DFT results

r2SCAN+rVV10 predicts that PtNb₂Se₆ in C2/m has a computed E_g of 0.00 eV.
WC gives YScTl₂Se₄ in P2/m a computed E_g of 0.69 eV.
HSE06 gives Au₆InSb in Pmm2 (-1.5% strain applied along the [100] axis) a computed E_g of 0.00 eV.
HSE06 predicts that CrAg3S4 in P-43m has a computed E_g of 0.00 eV.
HSE06 predicts that C₁₃H₁₁Br₂N₂Sb in Cm (-1% (001) biaxial strain) has a computed E_g of 2.99 eV.
BEEF-vdW gives ordered Hf₀.₇₅Zr₀.₂₅Ru in Pmmm a computed E_g of 0.00 eV.
r2SCAN predicts that Sn₂Ge₂SSe₃ in I4/mmm has a computed E_g of 0.00 eV.
HSE12s gives MgLa₂NiIn in P4/mmm ([110], [001] shear strain component = +1.5%) a computed E_g of 0.00 eV.
HSE06+D3 gives C₁₀H₁₂N₂O₈S₂ in P1̄ (+2% (001) biaxial strain, out-of-plane dimension fixed) a computed E_g of 5.09 eV.
HSE06 predicts that Al₃Sb₂As in Cmcm (+2.4% strain applied along the [001] axis) has a computed E_g of 0.00 eV.
HSE06 predicts that rubidium tetrafluoroaurate in P4/mmm (2.5 GPa) has a computed E_g of 0.00 eV.
r2SCAN+D3(BJ) gives zinc aluminum selenide in R3m (remark: doubtful: the gap is so narrow that the bands may be crossed or inverted) a computed E_g of 0.14 eV. As measured, ZnAl2Se4 (I-4) has a band gap of 3.52 eV (13 K, optical energy gap).